First-principles data

We ran HSE on a (11-20)-oriented Rh2Co3Ni surface (P3m1) (6.4 Å thick film) and found that its theoretical band-gap energy is 0.00 eV.
When a (110)-oriented Mg2ZnS2Se surface (Cmc21) (18.0 Å thick film) is calculated with HISS, the E_vac − E_CBM is 3.02 eV.
We ran GGA-PBEsol on a slab cut parallel to the (11-20) plane of TiRhGe (thickness ≈ 9 Å, indices referred to the ordered cell) and found that its workfunction is 4.53 eV.
When a neutral Sn monovacancy (VSn) in Sn3Sb4 (P-43m) (supercell of 28 atoms) is calculated with Hartree-Fock (remark: doubtful: the moment doesn't fit the electron count, so bands are partly filled on this k-mesh), the net spin magnetic moment per cell is 1 μB and the largest single-site spin moment (m_max) is 0.156 μB.
We ran GGA-PBEsol on Zr5FeZn4 (P4/mmm) and found that its density of states within about 0.2 eV of the Fermi energy is 0.451 states/eV per atom, its spin polarization near the Fermi level is 6.73 %, its modulus of rigidity (Hill average) is 37.07 GPa, its Young's modulus E in the Hill approximation is 101.1 GPa, its elastic stiffness constant C11 is 169.0 GPa and its elastic stiffness constant C12 is 101.9 GPa.
When Mn2NiPtS4O16 (C2/m) is calculated with HSE (remark: doubtful: it includes the strain energy of another functional's geometry), the enthalpy of formation is -1.31 eV per atom.
When a slab cut parallel to the (11-20) plane of InGa4Bi (around 7 angstroms thick, outermost gallium swapped out for germanium) is calculated with HSE, the theoretical band-gap energy is 0.00 eV.
We ran HSE on a (100)-oriented Ti2Mo2N3 surface (I4/mmm) (6.3 Å thick film) and found that its density of states within about 0.2 eV of the Fermi energy is 0.387 states/eV per atom.
When a (11-20)-oriented YCu2As2 surface (P-3m1) (8.1 Å thick film) is calculated with r²SCAN, the mean NN distance is 2.471 Å, the slab thickness between the outermost nuclei is 6.302 Å and the separation of the closest pair of atoms is 2.338 Å.
We ran MACE-MPA-0 (machine-learned potential) on Sn2SSe2Te (Imm2) and found that its lowest ω_opt(Γ) (< 0 if imaginary) is 41.18 1/cm.
We ran r²SCAN on a (100)-oriented ReGa3 surface (P42/mnm) (12.9 Å thick film) (remark: doubtful: it includes the strain energy of another functional's geometry) and found that its surface energy σ is 1.81 J/m^2.
When CsPbI3 (Cmcm) is calculated with HSE, the theoretical band-gap energy is 3.12 eV.
When YAlO3 (Pmc21) is calculated with HSE, the mean atomic volume is 10.9 Å³ per atom. In experiments on YAlO3 (P63/mmc), the volume is 12.34 Å³/atom (diffraction).
When Sn8As6SeS (Immm) is calculated with GGA-PBEsol, the enthalpy of formation is -0.17 eV per atom.
When a (11-20)-oriented MgY2CoO6 surface (R-3) (10.8 Å thick film) is calculated with vdW-DF2, the density of states within about 0.2 eV of the Fermi energy is 0.469 states/eV per atom, the spin polarization near the Fermi level is -62.03 % and the largest single-site spin moment (m_max) is 1.935 μB.
We ran r²SCAN on a neutral Al monovacancy (VAl) in LiAlSe2 (Pna21) (supercell size: 32 atoms, reference: pure elements) and found that its energy of formation is 5.59 eV.
We ran GGA-PBEsol on a (100)-oriented ordered PbS0.25Te0.75 surface (C2/m) (14.5 Å thick film) and found that its theoretical band-gap energy is 0.98 eV.
When a (110)-oriented WCrFeAl surface (F-43m) (8.3 Å thick film) is calculated with PBEsol+DMFT, the largest local d moment surviving at long times in the paramagnet is 3.061 μB and the maximum instantaneous local moment of a d shell is 3.411 μB.
We ran r²SCAN on Hg substituting for Al (site 2 of 3) in La2PtCu3Al4 (C222) (1 in 12) and found that its substitution energy E_sub is 0.64 eV.
When TlSbO4 (Cmmm) is calculated with HSE03, the theoretical band-gap energy is 0.81 eV.
When neutral Ge on the Si site (GeSi) (next to 3 C and 1 Ge) in ordered Si1.5Ge0.5C (C222) (supercell of 24 atoms) is calculated with r²SCAN, the density of states within about 0.4 eV of the Fermi energy is 0.088 states/eV per atom.
When a 2D sheet of Bi2O2BrI (P4mm) (number of layers: 2) is calculated with mTASK (remark: doubtful), the ionisation energy is 6.90 eV.
When a sheet of Mo3S5Te is calculated with r2SCAN-L (remark: doubtful), the ionisation energy is 5.27 eV.
When Ti6NbVCo8 (I4/mmm) is calculated with r²SCAN (remark: doubtful: the run may have ended in a false, metastable or unconverged electronic or spin state), the net spin moment is 0.40 μ_B/atom.
When a slab cut parallel to the (11-20) plane of PbSnTe2 (approximately 9 Å thick, {110} in cubic notation, with selenium replacing the outermost tellurium) is calculated with r²SCAN, the E_vac − E_CBM is 3.81 eV.
We ran MS-PBEl on a (10-11)-oriented Ag2Cu3 surface (R-3m) (9.4 Å thick film) and found that its theoretical band-gap energy is 0.00 eV.
When a (110)-oriented Sc3Rh2Ag surface (P4/mmm) (9.0 Å thick film) is calculated with GGA-PBEsol, the density of states within about 0.2 eV of the Fermi energy is 0.662 states/eV per atom.
We ran GGA-PBEsol on LaN2 (C2/c) and found that its mean atomic volume is 14.2 Å³ per atom.
When a (100)-oriented PdAg4Sn surface (C2/m) (8.6 Å thick film) is calculated with r2SCAN+SOC, the density of states within about 0.2 eV of the Fermi energy is 0.231 states/eV per atom.
We ran r²SCAN on B substituting for C (BC) in Ta3ZnC2 (P63/mmc) (site fraction 1/16) and found that its a-axis length is 3.150 Å, its lattice constant c is 18.54 Å, its mean dopant–neighbour distance over the 6 closest atoms is 2.220 Å and its relative change in volume per atom is 0.365 %.
When Hf substituting for Sc (HfSc) (site 1 of 2) in Sc2TiO5 (Cmc21) (site fraction 1/12) is calculated with r²SCAN, the a-axis length is 3.856 Å, the lattice constant b is 10.15 Å, the lattice constant c is 10.27 Å, the mean dopant–neighbour distance over the 6 closest atoms is 2.080 Å and the relative change in volume per atom is 0.670 %.
We ran MACE-MPA-0 (machine-learned potential) on a neutral Co monovacancy (VCo) (site 1 of 6) in Ta2NbMoCo12 (C2) (supercell size: 32 atoms, reference: pure elements) and found that its energy of formation is 1.67 eV.